Formula	Space group	Case	experimental value	Theory	Remark	Result
S4 V5	I4/m, No. 87	uniaxially strained by -0.5% along [001]	-	DFT (PBEsol)	-	electronic density of states near the Fermi level (within about 0.2 eV) 0.610 states/eV per atom; E(ε) − E(0) 0.282 meV/atom; σ_uniaxial (tensile > 0) -1.244 GPa
LuFeSi	I4/mmm	-	-	HSE06 hybrid DFT	doubtful: it relaxed to a cell whose proportions differ from the given one's by over 8%	electronic density of states near the Fermi level (within about 0.2 eV) 0.409 states/eV per atom; spin polarization P close to the Fermi level -5.10 %; maximum local spin moment 3.181 μB; energy relative to the Pnma phase -379.5 meV/atom
Ge3 Te4	R-3m, No. 166	at 4 GPa	-	rev-vdW-DF2	-	electronic density of states near the Fermi level (within about 0.2 eV) 0.510 states/eV per atom
Cd1 La2 Mg4 Pt1	Amm2, No. 38	-	-	AM05	-	electronic density of states near the Fermi level (within about 0.2 eV) 0.636 states/eV per atom
Al5 Ni1 Rh4	P4/mmm, No. 123	-	-	MS1	-	electronic density of states near the Fermi level (within about 0.2 eV) 0.344 states/eV per atom
Cu6 Ge1 Sc2	C2/m, No. 12	uniaxially strained by +3% along [100]	-	r2SCAN meta-GGA	-	electronic density of states near the Fermi level (within about 0.2 eV) 0.411 states/eV per atom; σ_uniaxial (tensile > 0) 0.684 GPa
Lu1 Tl6 Y1	P4/mmm, No. 123	-	-	DFT (PBEsol)	-	electronic density of states near the Fermi level (within about 0.2 eV) 0.431 states/eV per atom
Au3 O4 P1	I-42m, No. 121	-	-	DFT (PBEsol)	-	electronic density of states near the Fermi level (within about 0.2 eV) 0.320 states/eV per atom
Cu2 Li1 Sc2	I4/mmm, No. 139	-	-	DFT (PBEsol)	-	electronic density of states near the Fermi level (within about 0.2 eV) 0.502 states/eV per atom; GH 32.42 GPa; E_VRH 81.62 GPa; C11 96.43 GPa; C12 53.38 GPa; C13 41.07 GPa
Fe4 Ga1 Ti3	P4/mmm, No. 123	-	-	SCAN	-	electronic density of states near the Fermi level (within about 0.2 eV) 0.375 states/eV per atom
LiSc4Co2	R-3m	-	-	rVV10	-	electronic density of states near the Fermi level (within about 0.2 eV) 0.900 states/eV per atom
CrSi2-type WAl2	-	at 4 GPa	-	r2SCAN meta-GGA	-	electronic density of states near the Fermi level (within about 0.2 eV) 0.684 states/eV per atom
K1 Nd1 O2	R-3m, No. 166	biaxially strained by +1.5% in the (10-10) plane	-	PBEsol+SOC	-	electronic density of states near the Fermi level (within about 0.2 eV) 1.157 states/eV per atom; maximum local spin moment 2.806 μB; largest absolute orbital contribution to an atom's magnetic moment 1.969 μB
Mo3 Pt5	Pmm2, No. 25	uniaxially strained by +2.4% along [100]	-	SG4	-	electronic density of states near the Fermi level (within about 0.2 eV) 0.878 states/eV per atom
L12 ZrIr3	Pm-3m, No. 221	at 2 GPa	-	r2SCAN meta-GGA	-	electronic density of states near the Fermi level (within about 0.2 eV) 0.647 states/eV per atom; average electron speed at the Fermi level 5.340 10⁵ m/s; GH 169.0 GPa; E_VRH 426.6 GPa; C11 452.1 GPa; C12 222.8 GPa
As2 Au2 Ba1 Cd1	P-3m1, No. 164	-	-	r2SCAN meta-GGA	-	electronic density of states near the Fermi level (within about 0.2 eV) 0.247 states/eV per atom
TaNi7	Fm-3m	+3% uniaxial strain along [110], other dimensions held	-	r2SCAN meta-GGA	-	electronic density of states near the Fermi level (within about 0.2 eV) 0.866 states/eV per atom
Al2 Mn1 Ru3	P4/mmm, No. 123	-	-	DFT-LDA	not the ground state	electronic density of states near the Fermi level (within about 0.2 eV) 0.679 states/eV per atom; spin polarization P close to the Fermi level 35.81 %; maximum local spin moment 2.252 μB; element-resolved orbital moment for the most magnetic element 0.038 μB
Au2 Cu1 In1	I4/mmm, No. 139	-	-	HISS	-	electronic density of states near the Fermi level (within about 0.2 eV) 0.214 states/eV per atom; average electron speed at the Fermi level 16.93 10⁵ m/s
B2 Ce1 Co3	P6/mmm, No. 191	-	-	WC	-	electronic density of states near the Fermi level (within about 0.2 eV) 0.543 states/eV per atom
NbW	Amm2	-1.6% uniaxial strain along [001]	-	DFT (PBEsol)	-	electronic density of states near the Fermi level (within about 0.2 eV) 0.614 states/eV per atom; E(ε) − E(0) 3.168 meV/atom; σ_uniaxial (tensile > 0) -3.678 GPa
C1 Co2 Mg1 Ru1	P4/mmm, No. 123	+3% biaxial (001) strain at constant perpendicular cell length	-	DFT-LDA	-	electronic density of states near the Fermi level (within about 0.2 eV) 1.079 states/eV per atom; spin polarization P close to the Fermi level -50.52 %; maximum local spin moment 0.809 μB; MAE (positive for easy axis) -0.058 meV/atom; magnetocrystalline anisotropy energy density (positive for an easy axis) -0.809 MJ/m³; element-resolved orbital moment for the most magnetic element 0.023 μB
As1 Te1	Fm-3m, No. 225	+2.4% shear, axes [001] and [110]	-	HSE06 hybrid DFT	-	electronic density of states near the Fermi level (within about 0.2 eV) 0.470 states/eV per atom; average electron speed at the Fermi level 16.41 10⁵ m/s
Fe3 Sn1	P6_3/mmc, No. 194	+1% strain along the [1-100] axis, no transverse cell relaxation	unstrained Fe3 Sn1 (P63/mmc): ordered moment = 2.27 μB (single crystal, for Fe, 2 K, SQUID saturation magnetisation per Fe)	AM05	-	electronic density of states near the Fermi level (within about 0.2 eV) 0.679 states/eV per atom; spin polarization P close to the Fermi level -8.06 %; maximum local spin moment 2.233 μB
Ge1 Nb7	I4/mmm, No. 139	uniaxially strained by -1.5% along [110]	-	DFT (PBEsol)	-	electronic density of states near the Fermi level (within about 0.2 eV) 1.102 states/eV per atom; E(ε) − E(0) 1.513 meV/atom; σ_uniaxial (tensile > 0) -1.685 GPa
Pt2 S3 Se3 W1	Cm, No. 8	-	-	r2SCAN+rVV10	-	electronic density of states near the Fermi level (within about 0.2 eV) 0.380 states/eV per atom
C1 Cr2 Mo1	Cmcm, No. 63	uniaxially strained by +1.5% along [100]	-	DFT (PBEsol)	-	electronic density of states near the Fermi level (within about 0.2 eV) 0.723 states/eV per atom; E(ε) − E(0) 2.390 meV/atom; σ_uniaxial (tensile > 0) 5.228 GPa
Zr2Mo2CN3	Imm2	-	-	LDA (VWN)	-	electronic density of states near the Fermi level (within about 0.2 eV) 0.457 states/eV per atom
Ni5 Zn1	Cmmm, No. 65	-	-	rVV10	-	electronic density of states near the Fermi level (within about 0.2 eV) 1.254 states/eV per atom; spin polarization P close to the Fermi level -60.44 %; maximum local spin moment 0.456 μB; MAE (positive for easy axis) -0.006 meV/atom; magnetocrystalline anisotropy energy density (positive for an easy axis) -0.086 MJ/m³; element-resolved orbital moment for the most magnetic element 0.036 μB
YSc2Ge4	Immm	-	-	r2SCAN+SOC	-	electronic density of states near the Fermi level (within about 0.2 eV) 0.340 states/eV per atom
Ge3 Hg4 Si1	R3m, No. 160	same cell size and shape as Sn4SiGe3	-	r2SCAN meta-GGA	-	electronic density of states near the Fermi level (within about 0.2 eV) 0.337 states/eV per atom
Co5 Ni4 Rh1	P3m1, No. 156	biaxially strained by -1.5% in the (0001) plane	-	MS-PBEl	-	electronic density of states near the Fermi level (within about 0.2 eV) 0.767 states/eV per atom; spin polarization P close to the Fermi level -55.04 %; maximum local spin moment 1.930 μB